[DFT-r2SCAN] InSiP (space group R3m) (remark: doubtful): electron band mass = 0.19 m0
[DFT-PBEsol] InCu2Sn4 (space group R-3m), -1% biaxial strain in the (11-20) plane: volume = 22.3 Å³/atom
[DFT-HSE06] PbCdSn2Se4 (lead cadmium tin selenide) (space group C2/m), -1.5% biaxial strain parallel to (010) (remark: without LO-TO splitting): ω_max(Γ) = 158 cm-1
[DFT-r2SCAN] vacancy-ordered double perovskite TiRb2Cl6: enthalpy of formation = -2.12 eV per atom [measured: formation enthalpy -1767 kJ/mol]
[SOGGA] intermetallic WRuRhPt (space group Pmmm): enthalpy of formation = -0.21 eV per atom
[HSE12s] intermetallic TiMnPt2 (space group I4/mmm) (remark: without LO-TO splitting): ω_max(Γ) = 279 cm-1
[DFT-HSE06] Ta3Se2 (tantalum selenide) (space group I4/mmm): average DOS within approximately ±0.4 eV of the Fermi level = 0.405 states/eV per atom
[DFT-PBEsol] AgSbTe (space group C2/m): average DOS within approximately ±0.2 eV of the Fermi level = 0.277 states/eV per atom, arithmetic mean of the Voigt and Reuss shear moduli = 14.06 GPa, Young's modulus E in the Hill approximation = 37.76 GPa, Hill-averaged Poisson ratio = 0.343, isotropic aggregate VP = 2.816 km/s, speed of sound (shear waves, polycrystal) = 1.378 km/s
[DFT-r2SCAN] β-PtO2 (space group Pnnm), -1.5% uniaxial strain along [001]: calculated band gap Eg = 0.88 eV [measured: PtO2 (P-3m1): band gap 1.8 eV (nanostructure, quoted from Jin et al.)]
[r²SCAN+D3(BJ)] Al2S2IBr (space group Cm) (remark: without LO-TO splitting): ω_max(Γ) = 493 cm-1
[GAM] intermetallic PtNiAl2 (space group Fm-3m): compression modulus = 165 GPa
[BLYP] TiCo2Si (titanium cobalt silicide) (space group Fm-3m): calculated band gap Eg = 0.00 eV
[PET-OMat-S (machine-learned potential)] Ca2Mn4PbGe3 (space group Amm2), on the lattice of Ba2Mn4PbGe3 (remark: doubtful: it relaxed to a cell whose proportions differ from the given one's by over 8%; without LO-TO splitting): ω_max(Γ) = 213 cm-1
[DFT-HSE06] BaSb (space group C2/m): calculated band gap Eg = 0.00 eV
[TASK] CsZnSb (cesium zinc antimonide) (space group R3m): orientationally averaged effective hole mass (harmonic average) = 0.144 m0
[SOGGA] RaSrSe2 (radium strontium selenide) (space group R-3m) (remark: without LO-TO splitting): ω_max(Γ) = 142 cm-1